BaCO3 (No. 40) by DD-r2SCANH → calculated lowest direct band-gap energy E_dir 8.136 eV
B-O5V2, under +4.5% shear between [001] and [010] by GW (G₀W₀@HSE06) → calculated lowest direct band-gap energy E_dir 3.040 eV [experimental value: unstrained O5V2 (Pmmn): smallest direct gap 2.3 eV (powder, diffuse reflectance)]